First-principles data

crystal & space group & method & remark & result & measured \\
\hline
3.65 Å phase (MgSi(OH)$_6$) & No. 4 & G0W0 with the Bethe-Salpeter equation (from r2SCAN) & - & energy of the lowest direct exciton by G0W0 and the Bethe-Salpeter equation 8.79 eV; theoretical binding energy of the exciton that the optical gap counts 0.80 eV & - \\
TbHO & No. 62 & PBE & 4f moments left out & net magnetic moment 0.00 μB/atom & - \\
NaYFe$_2$O$_6$ & No. 4 & r2SCAN+U & - & net magnetic moment 0.00 μB/atom & - \\
NaFe$_2$Mo$_3$O$_{12}$ & No. 2 & r2SCAN+U & - & density 3.93 g/cm³; energy above competing phases 5 meV/atom & - \\
NiFeVO$_4$ & No. 74 & r²SCAN & - & formation energy -1.93 eV/atom & - \\
LaCu(CN$_2$)S & No. 63 & HSEsol & - & formation energy -0.84 eV/atom & - \\
NaMgP & No. 129 & PBE & - & volume 21.6 Å³/atom & - \\
defect chalcopyrite HgAl$_2$Te$_4$ & - & HSE06 & - & theoretical least direct gap 1.93 eV; density 5.52 g/cm³; energy above competing phases -33 meV/atom & density 5.81 g/cm³ (defect chalcopyrite, structure assignment marked uncertain) \\
Er2Re3Si3 & I4/m & r²SCAN & - & volume 16.4 Å³/atom & - \\
Li$_2$Mg$_5$Ni$_3$O$_{10}$ & No. 1 & r²SCAN & - & formation energy -2.22 eV/atom & - \\
sodium tetraiodoindate & No. 14 & r2SCAN+rVV10 & - & formation energy -0.90 eV/atom & - \\
NiPd$_2$Hg & No. 123 & r²SCAN & - & density 12.87 g/cm³; cohesive energy 3.40 eV/atom; states at Fermi level 0.672 per eV per atom & - \\
ScH$_2$(BH$_4$) & No. 50 & PBE & - & volume 7.3 Å³/atom & - \\
rubidium tetrabromoaurate & No. 15 & r2SCAN+rVV10 & - & formation energy -0.85 eV/atom & RbAuBr4 (P21/c): formation enthalpy -497.5 kJ/mol (isoperibol solution calorimetry) \\
GdAsO4 & Cmcm & r2SCAN+rVV10 & - & bulk modulus 111 GPa & - \\
KTl$_2$Ag$_3$S$_3$ & No. 167 & r2SCAN+rVV10 & - & strongest infrared line 221 cm⁻¹; strength of the strongest infrared line 1593 km/mol per formula unit; strength per volume of all the infrared lines 11.65 km/mol per Å³; share of the strongest infrared line in the strength of all 64 %; highest vibration at Γ, without the longitudinal shift 295 cm⁻¹ & - \\